Calculated properties

- wurtzite GaN doped with 8.33% Nd on the cation sites, σ = 0, single SQS configuration, Ga44Nd4N48: r2SCAN (remark: not checked against measurements) lattice constant a 3.250 Å, lattice constant c 5.248 Å
- zb-ZnO:Be with Be on 41.7% of cation sites, σ = 0, single SQS configuration, Zn28Be20O48: r2SCAN+rVV10 (remark: not checked against measurements) lattice constant a 4.220 Å
- Hf3Te2 (space group I4/mmm): r2SCAN (remark: without dispersion, so weakly bound layers or chains may lie too far apart) lattice constant a 3.697 Å, lattice constant c 18.788 Å [measured: a = 3.684, c = 17.901 Å (cell quoted from ICSD entry 75936)]
- wurtzite AlN with Mg on 16.7% of the cation sites and Hf on 16.7% of the cation sites, (0001) film at -1% biaxial strain, one quasi-random Al32Mg8Hf8N48 cell: PBEsol (remark: not checked against measurements) lattice constant a 3.211 Å, lattice constant c 5.087 Å
- strontium-doped Hf0.5Zr0.5O2 in the polar Pca2_1 phase, Sr on 9.38% of cation sites with compensating V_O on 4.69% of O sites, σ = 0, single SQS configuration, Zr15Hf14Sr3O61: PBEsol (remark: not checked against measurements) lattice constant a 5.260 Å, lattice constant b 5.086 Å, lattice constant c 5.140 Å
- polar orthorhombic (Pca21) HfO2 with Al on 12.5% of the cation sites, Ti on 6.25% of the cation sites and compensating vacancies on 3.12% of the O sites, stress-free, one quasi-random Hf26Al4Ti2O62 cell: LDA (remark: not checked against measurements; the polar phase is strongly distorted) lattice constant a 5.142 Å, lattice constant b 4.920 Å, lattice constant c 4.970 Å
- cadmium-doped ZrO2 in the polar Pca2_1 phase, Cd on 6.25% of cation sites with compensating V_O on 3.12% of O sites, σ = 0, single SQS configuration, Zr30Cd2O62: r2SCAN+rVV10 (remark: not checked against measurements) lattice constant a 5.271 Å, lattice constant b 5.058 Å, lattice constant c 5.121 Å
- a (111) superlattice of perovskite SrTiO3 and LaAlO3, 2 and 2 cation planes in turn, stress-free, space group P1, pseudocubic axes a ≤ b ≤ c: LDA (remark: not checked against measurements; functionals give different space groups) lattice constant a 3.799 Å, lattice constant b 3.804 Å, lattice constant c 3.805 Å, volume per formula unit 54.99 Å³, mean bond angle at the anions that join octahedra 168.9 degrees, largest deviation of a cell angle from 90° 0.1 degrees
- La2Ru3Ge5 (space group Ibam), axes c < a < b: r2SCAN lattice constant a 10.031 Å, lattice constant b 12.555 Å, lattice constant c 5.930 Å [measured: a = 10, b = 12.51, c = 5.92 Å (on the paper's own axes)]
- OZr3 (space group #182): r2SCAN lattice constant a 5.651 Å, lattice constant c 5.196 Å [measured: OZr3 (P6322): a = 5.617, c = 5.185 Å (powder, doped, neutron diffraction)]
- NiPSc (space group #62), cell setting with b < a < c: r2SCAN lattice constant a 6.326 Å, lattice constant b 3.730 Å, lattice constant c 7.034 Å
- Hf0.5Zr0.5O2 in the polar orthorhombic Pca2_1 phase, (111) epitaxial film, +2% biaxial strain, alloy modeled by one Hf16Zr16O64 SQS: r2SCAN (remark: not checked against measurements) lattice constant a 5.317 Å, lattice constant b 5.093 Å, lattice constant c 5.110 Å